Compound; Space group; Case; measured; Functional; Remark; Result
Fe8ZnCo3O16; No. 115; -; -; PBE+U; -; cell volume per atom 11.1 Å³ per atom
BaCaSn2O6; P4mm; -; -; vdW-DF-cx; -; cell volume per atom 14.0 Å³ per atom
CsPbI3; Pm-3m; at 2 GPa; CsPbI3 (Pnma) at ambient pressure: volume = 47.46 Å³/atom (295 K, diffraction); PBE; -; cell volume per atom 46.9 Å³ per atom
MoWS2Te2; No. 187; -0.8% equibiaxial strain in (0001); -; r2SCAN+rVV10; without LO-TO splitting; highest optical phonon frequency at Γ 442 1/cm
VCrO3F2; No. 63; -; -; r2SCAN; -; maximum local spin moment 2.840 Bohr magnetons
ordered Sn0.5Ge0.5; No. 8; -; -; LDA; -; DOS near E_F (about ±0.2 eV) 0.437 states/eV per atom
VNbS4; No. 187; -; -; PBE+D3(BJ); -; "length of lattice vector a 3.232 Å; unit cell dimension c 11.72 Å; ρ 4.262 g/cm³; ⟨d_NN⟩ 2.411 Å"
Al3ScO6; No. 8; +3.6% equibiaxial strain in (100); -; mBJ; -; calculated min. direct gap 5.452 eV
CuGaW2O8; P2; -; -; r2SCAN; -; "length of lattice vector a 4.610 Å; unit-cell parameter b 5.649 Å; unit cell dimension c 4.926 Å; ρ 8.143 g/cm³; ⟨d_NN⟩ 1.878 Å; β angle of the conventional unit cell 90.60 deg"
CaMg7Sn4; P-43m; -; -; PET-OMAD-S+D3(BJ) (machine-learned potential); -; lowest optical-branch frequency at the BZ center (negative for an imaginary mode) 60.47 1/cm
SnCs2BrI5; No. 107; -; SnCs2BrI5 (alloy, Fm-3m): optical gap = 1.38 eV (film, UV-vis-NIR absorption edge); PBE; -; calculated min. direct gap 0.347 eV
Ga2Mn2Ca; No. 139; -; -; MACE-MPA-0 (machine-learned potential); -; formation energy per atom -0.17 eV/atom
NaK3Se2O8; No. 164; using the K3NaS2O8 cell parameters; -; r2SCAN; -; "⟨d_NN⟩ 1.886 Å; mean bond length between the Se site and its 4 nearest neighbours 1.640 Å"
MgGeO3; No. 148; using the MgSnO3 cell parameters; -; PBE; -; "VRH shear modulus G 50.08 GPa; polycrystalline Young's modulus (Hill) 122.7 GPa; elastic stiffness c11 184.6 GPa; elastic stiffness c12 62.91 GPa; elastic stiffness c13 7.65 GPa"
Ta2LiNaO6; No. 146; -; -; LDA; -; cell volume per atom 10.9 Å³ per atom
TlLi3Te3; No. 221; +0.5% equibiaxial strain in (111); -; PBE; -; cell volume per atom 31.3 Å³ per atom